{"formula": "monoclinic ordered PtS0.75Se1.25", "sg": "Pm", "xc": "rVV10", "formation energy from the elements [eV/atom]": -0.4}
{"formula": "orthorhombic Fe2MnGe3", "sg": "Cmmm", "case": "point defect In_{Ge} (site 2 of 2), 1/18 substitution", "xc": "r2SCAN", "length of lattice vector a [Å]": 4.988, "b-axis length [Å]": 8.700, "c [Å]": 4.157, "avg. dopant–NN distance (6 neighbors) [Å]": 2.622, "relative change in mean atomic volume [%]": 1.437}
{"formula": "(11-20)-oriented rhombohedral cesium strontium bromide surface", "sg": "R3c", "case": "film 4.2 angstroms in thickness", "xc": "SCAN+rVV10", "remark": "doubtful: it includes the strain energy of another functional's geometry", "surface energy γ [J/m²]": 0.3}
{"formula": "monoclinic ordered PbS0.6Se0.4", "sg": "C2/m", "xc": "PBEsol", "remark": "without LO-TO splitting", "maximum zone-center phonon frequency (no LO-TO splitting) [1/cm]": 203}
{"formula": "(100)-oriented tetragonal tin(II) sulfide surface", "sg": "P4/nmm", "case": "film 10.4 angstroms in thickness", "xc": "HISS", "ionisation energy [eV]": 4.6, "measured": "SnS (orthorhombic (GeS-type, Pnma)): ionisation energy = 4.87 eV ((100) face, XPS secondary cut-off)"}
{"formula": "hexagonal Au3Co2Ti3", "sg": "P-62m", "xc": "PBEsol", "calculated electronic band gap [eV]": 0.0}
{"formula": "(110)-oriented monoclinic molybdenum diarsenide surface", "sg": "C2/m", "case": "film 6.1 angstroms in thickness", "xc": "TASK", "vacuum work function [eV]": 4.5}
{"formula": "tetragonal ZnMgCa2N", "sg": "P4/mmm", "xc": "LDA", "formation energy from the elements [eV/atom]": -0.6}
{"formula": "Ni2Co5CuAl8", "sg": "Amm2", "xc": "MACE-MPA-0 (machine-learned potential)", "transverse elastic wave velocity in the polycrystal [km/s]": 3.811, "Debye temperature from elastic wave velocities [K]": 554.8}
{"formula": "orthorhombic lithium iron orthosilicate", "sg": "Pmn2_1", "xc": "r2SCAN0", "calculated energy gap between occupied and unoccupied states [eV]": 4.556, "maximum atom-resolved spin moment [μ_B]": 3.507}
{"formula": "tetragonal Nb5Ba2O9", "sg": "P4/mmm", "xc": "PBEsol+DMFT", "largest screened d-shell local moment in the paramagnetic phase [μ_B]": 0.174, "largest unscreened (instantaneous) d-shell local moment [μ_B]": 1.551}
{"formula": "tetragonal tetratantalum hafnium pentacarbide", "sg": "I4/m", "xc": "r2SCAN", "density of states N(E) averaged over approximately EF ± 0.4 eV [states/eV per atom]": 0.280}
{"formula": "Mg3S2Se", "sg": "Immm", "case": "(010) surface, 5.3 Å film", "xc": "TASK", "electron affinity [eV]": 0.6}
{"formula": "CsBH4", "sg": "F-43m", "case": "(001) surface, 14.4 Å film", "xc": "LDA", "electron affinity [eV]": 0.9}
{"formula": "trigonal BiSb2Te3", "sg": "P-3m1", "xc": "r2SCAN+D3(BJ)", "length of lattice vector a [Å]": 4.341, "c [Å]": 24.36}
{"formula": "RhCu4Ag4", "sg": "I4/mmm", "xc": "HSE06", "atomic volume [A^3/atom]": 15}